Simulation summary

## Al2Cu3Y (space group Cmcm, #63), neutral Cu_{Al} defect, 24-atom cell, from the pure elements
DFT (r2SCAN) results
formation enthalpy: 0.71 eV

## PdZn7 (space group Fm-3m), neutral Zn vacancy (next to 2 Pd and 10 Zn), 32-atom cell, Pd-rich
DFT (r2SCAN) results
remark: doubtful
formation enthalpy: 0.11 eV

## kotulskite (PdTe) (space group P63/mmc), Bi substituting for Pd, 6.25% Bi
MS1 results
density of states within about 0.4 eV of the Fermi energy: 0.517 states/eV per atom

## Ru4NiAl2Ge3 (space group Cm)
DFT (r2SCAN) results
average distance d_avg from Ge to the 8 nearest atoms: 2.574 Å
average distance d_avg from Al to the 8 nearest atoms: 2.586 Å

## As5HfLa4(100) slab (space group I4, #79), 9.4 Å film
SevenNet-l3i5 (machine-learned potential) results
surface energy γ: 0.77 J/m²

## La4Te2SeS (space group P2/m), neutral La vacancy (next to 1 S, 2 Se and 3 Te), 32-atom cell, from the pure elements
hybrid DFT (HSE06) results
remark: doubtful: it includes the strain energy of another functional's geometry
formation enthalpy: 2.08 eV

## GeNi6Pt (space group P-6m2, #187)
hybrid DFT (HSE06) results
remark: doubtful: the cells may be in different spin or electronic states, so their differences needn't come from the stated change
density of states within about 0.4 eV of the Fermi energy: 0.409 states/eV per atom
spin polarisation in the vicinity of the Fermi level: -37.38 %
maximum site-projected spin moment: 0.773 μB

## Sc3Si (space group Pnma), (001) surface, 8.4 Å film
DFT (r2SCAN) results
density of states within about 0.2 eV of the Fermi energy: 1.234 states/eV per atom

## Zr2N2Te (space group P63/mmc), (11-20) surface, 7.3 Å film
DFT (r2SCAN) results
surface energy γ: 1.03 J/m²

## Ge4Ir (space group P3121, #152), Bi_{Ge} defect (site 2 of 3), 1 in 24
PET-OMAD-S (machine-learned potential) results
substitution energy: 0.84 eV

## Ag2Ge2LaSr (space group P-3m1, #164), neutral C_{i} defect, 24-atom cell, from the pure elements
TM results
remark: doubtful: it includes the strain energy of another functional's geometry
formation enthalpy: 1.74 eV

## perovskite O3RuY(001) slab, 10.2 Å film
hybrid DFT (HSE06) results
remark: doubtful: a missing or small moment may come from starting with too little spin, or none
maximum site-projected spin moment: 0.716 μB

## AlInS2 (space group C2/m, #12)
SevenNet-0 (machine-learned potential) results
compression modulus: 12 GPa

## IrSbAs, (001) film, about 9 Å thick (on the ordered crystal's own axes)
DFT (r2SCAN) results
workfunction: 4.75 eV

## pyrite-type IrO2, H_{O} defect, 1 in 16
DFT (r2SCAN) results
substitution energy: 3.02 eV

## C4Hf8N (space group R-3m, #166), Bi_{Hf} defect (3-fold site), 1 in 16
r2SCAN+SOC results
density of states within about 0.4 eV of the Fermi energy: 0.394 states/eV per atom

## AlN3ScY (space group P3m1, #156), neutral Va_{N} defect (site 2 of 6), 48-atom cell, from the pure elements
DFT (r2SCAN) results
remark: doubtful
formation enthalpy: 2.85 eV

## Ruddlesden-Popper O4Sr2Ti
r2SCAN+rVV10 results
calculated largest eigenvalue gap in the neighborhood of the Fermi level: 2.439 eV
calculated HOMO-LUMO energy gap ΔEHL: 2.439 eV
expt.: band gap = 3.25 eV (powder, photoelectrochemical photocurrent spectrum)

## HgZn4S3Te2 (space group R3m), (11-20) surface, 6.1 Å film
OFR2 results
remark: doubtful: it includes the strain energy of another functional's geometry
surface energy γ: 0.31 J/m²

## AgCsF3 (space group C2/m, #12)
DFT-PBEsol results
a: 8.928 Å
b-axis lattice constant: 8.917 Å
c-axis length: 4.339 Å

## RuSc2Zn2 (space group I4/mmm, #139)
DFT-PBEsol results
Voigt–Reuss–Hill shear modulus: 56.68 GPa
Hill Young's modulus EH: 144.2 GPa
elastic modulus C11: 198.6 GPa
elastic modulus C12: 58.89 GPa
elastic modulus C13: 78.52 GPa
elastic modulus C33: 131.2 GPa

## AuCu2In4 (space group P-1, #2)
hybrid DFT (HSE06) results
density of states within about 0.4 eV of the Fermi energy: 0.306 states/eV per atom

## C2TeY4 (space group P21/m, #11), P_{Te} defect, 1 in 4
PET-OMAD-S (machine-learned potential) results
substitution energy: -0.17 eV

## Co4PdAl5 (space group P4/mmm), (101) surface, 5.5 Å film
DFT-PBEsol results
remark: doubtful: the differences between the cells may be largely numerical noise or rounding
workfunction: 4.17 eV

## AlAuTi(110) slab (space group I4mm, #107), 6.2 Å film
MGGAC results
density of states within about 0.2 eV of the Fermi energy: 0.829 states/eV per atom

## Ba2InPPb(010) slab (space group P21/m, #11), 4.7 Å film
HSEsol results
calculated band gap: 0.57 eV

## Mg4NiSc5 (space group P4/mmm, #123), Cd_{Mg} defect (site 1 of 2), 25% Cd
MS-B86bl results
remark: doubtful: a missing or small moment may come from starting with too little spin, or none
net μ_spin per cell: 0.001 μB
maximum site-projected spin moment: 0.000 μB

## Fe5GaTi4(101) slab (space group P4/mmm, #123), 5.7 Å film
DFT (r2SCAN) results
remark: doubtful
density of states within about 0.2 eV of the Fermi energy: 0.568 states/eV per atom
spin polarisation in the vicinity of the Fermi level: -14.65 %
maximum site-projected spin moment: 3.001 μB

## MgSTe5Zn5 (space group Pm, #6)
SevenNet-l3i5+D3(BJ) (machine-learned potential) results
Debye characteristic temperature from elastic data: 204.2 K

## Se8TaZr3, two-dimensional structure
DFT-PBEsol results
workfunction: 5.13 eV

## VPd (space group P4/nmm)
PET-OMat-S (machine-learned potential) results
compression modulus: 179 GPa

## Pt5Se7Te3 (space group P3m1, #156), neutral Va_{Pt} defect (site 1 of 5), 45-atom cell, from the pure elements
r2SCAN+D3(BJ) results
remark: doubtful
formation enthalpy: 2.11 eV